First-principles data

According to DFT (PBE), the (10-10) rhombohedral FePd surface (R-3m) (6.3 Å film) has a density of states within about 0.2 eV of the Fermi energy of 0.846 states/eV per atom, a spin polarization near the Fermi level of -63.17 % and a largest single-site spin moment (m_max) of 3.041 μ_B.
At the MACE-MPA-0+D3(BJ) (machine-learned potential) level, a sheet of PbO (Pmn21) (1 layer) shows a formation energy from the elements of -1.15 eV atom⁻¹.
In experiments on MnS (Fm-3m), the ordered moment is 4.54 μB (for Mn, at 4.2 K, by neutron diffraction). According to hybrid DFT (HSE06), MnS (Fm-3m) (remark: not the ground state) has a largest single-site spin moment (m_max) of 4.486 μ_B.
At the DFT (LDA) level, the (100) monoclinic ordered MnSi0.5Ge0.5 surface (P21) (4.6 Å film) shows an electron work function of 4.65 eV.